DFT results

HSE06@PBE predicts that SnSiO4 (space group #65) (shear strain of +4.5% between the [100] and [010] directions) has a computed energy band gap of 4.06 eV.
HSE06@PBE gives Si5GeP8 (space group Cc) a computed energy band gap of 1.16 eV.
HSE06@PBE gives WTeO6 (space group #148) a computed energy band gap of 3.07 eV.
DFT-PBE gives Na4BrCl3 (space group #221) (+1.5% biaxial strain parallel to (001)) a computed energy band gap of 4.65 eV.
HSE03 gives SrAl2TiO6 (strontium aluminum titanium oxide) (space group #123) (lattice parameters set to SrAl2ZrO6 values) a computed energy band gap of 1.01 eV.
PW91 gives GaAlN2 (gallium aluminum nitride) (space group #123) (-3% [001] uniaxial strain) a computed energy band gap of 0.95 eV.
LDA+SOC predicts that Pd2NiCd (space group Pmm2) (spins ferromagnetic) has a computed energy band gap of 0.00 eV.
PBE0 gives antifluorite Mg2Ge (space group Fm-3m) (on the lattice of Mg2Si) a computed energy band gap of 1.17 eV. Experimentally, unstrained Mg2Ge (Fm-3m) has a band gap of 0.57 eV (optical indirect gap).
DFT (LDA) predicts that WNbSe3Te (space group #156) has a computed energy band gap of 0.00 eV.
GFN1-xTB (tight binding) gives SnGeSi4N8 (space group #6) (ε_biax = +2.4% in the (001) plane, all other strains zero) a computed energy band gap of 1.60 eV.
WC gives Ir (space group #227) a computed energy band gap of 0.00 eV. Experimentally, Ir (phase not stated) has a band gap of 0 eV (metallic, no gap).
RPBE gives HfZr3O8 (hafnium zirconium oxide) (space group #25) a computed energy band gap of 4.15 eV.